EAM (force field) predicts that fcc nickel (uniaxially strained by -2.25% along [110]) has a mean atomic volume of 10.8 Å^3/atom. In the lab, unstrained Ni (Fm-3m) shows a volume of 10.94 Å³/atom (diffraction). vdW-DF2 gives BiLiO2 (P4mm, no. 99) ((100) biaxial strain, ε = +1.5%) a mean atomic volume of 16.0 Å^3/atom. As measured, unstrained BiLiO2 (Ibam) has a volume of 14.51 Å³/atom (diffraction). DFT (PBEsol) predicts that MgMn6Ga6 (P6/mmm) (remark: doubtful) has a mean atomic volume of 13.7 Å^3/atom. PET-OMAD-S (machine-learned potential) gives O6Si2Ti (C222, no. 21) (pressure: 6 GPa) a mean atomic volume of 14.9 Å^3/atom.